First-principles data

DFT (PBEsol) gives Gd2O3 (space group Ia-3) a lattice parameter a of 10.721 Å. Experiment gives it a = 10.817 Å (bixbyite). rev-vdW-DF2 predicts that Be2SiO4 (space group R-3) has a lattice parameter a of 12.534 Å and a cell length c of 8.292 Å. In the lab, it shows a = 12.438, c = 8.231 Å (phenakite). DFT (PBEsol) gives LaPt (space group Cmcm) an enthalpy of formation of -1.10 eV per atom. In experiments on LaPt (Cmcm), the formation enthalpy is -199 kJ/mol (298 K, high temperature calorimetry). r²SCAN0 predicts that NiPS3 (space group C2/m) has a V/N of 19.8 Å³/atom. r²SCAN, corrected for spin-orbit coupling gives Eu2W3O12 (space group C2/c) an enthalpy of formation of -2.65 eV per atom. HSE06 hybrid DFT predicts that Fe2TiO4 (space group Imma) has an enthalpy of formation of -2.27 eV per atom. Measurements on Fe2TiO4 (spinel, Fd-3m) find a formation enthalpy of -1501.2 kJ/mol (298 K). r²SCAN+D3 predicts that cubic Na2S has a bulk modulus B0 of 33 GPa. As measured, it has a bulk modulus of 49.4 GPa (antifluorite). DFT (PBE) gives delafossite AgInO2 a computed band gap of 0.22 eV. Experiment gives AgInO2 (R-3m) a band gap of 2.0 eV. SCAN predicts that chalcopyrite ZnSiP2 (space group I-42d) has an enthalpy of formation of -0.39 eV per atom. Experiment gives ZnSiP2 (I-42d) a formation enthalpy of -123.9 kJ/mol. rev-vdW-DF2 predicts that Mn3Sn (space group P63/mmc) has an enthalpy of formation of 0.10 eV per atom. AFQMC gives calomel (HgCl) (r2SCAN+rVV10 optimized structure) a cohesive energy per atom of 1.65 eV per atom. Measurements on it find a cohesive energy of 631.21 kJ/mol for Hg2Cl2, or 1.6355 eV per atom (298 K). RPBE gives kagome Fe3Sn2 (space group R-3m) a lattice parameter a of 5.380 Å and a cell length c of 20.044 Å. As measured, it has a = 5.344, c = 19.845 Å (rhombohedral). HSE06 hybrid DFT predicts that Ta4AlC3 (space group P63/mmc) has a polycrystalline shear modulus G of 167 GPa, a polycrystalline Young's modulus E of 410 GPa, an effective isotropic Poisson ratio of 0.231, a C11 of 483 GPa, a C12 of 161 GPa and a C13 of 153 GPa. Measurements on it find a shear modulus of 132 GPa (β, 413 MAX phase), a Young's modulus of 324 GPa and a Poisson's ratio of 0.23 (β). AM05 gives tetradymite-type Sb2Te2Se a lattice parameter a of 4.186 Å and a cell length c of 30.193 Å. When it is measured, a = 4.188, c = 29.937 Å (tetradymite type). PBE0 predicts that chalcopyrite CuFeS2 has an enthalpy of formation of -0.59 eV per atom. In the lab, CuFeS2 (I-42d) shows a formation enthalpy of -186 kJ/mol (chalcopyrite, 298 K). r²SCAN+D4 predicts that monoclinic KClO3 (space group P21/m) has an enthalpy of formation of -0.85 eV per atom. Measurements on it find a formation enthalpy of -93.5 kcal/mol (monoclinic, 298 K).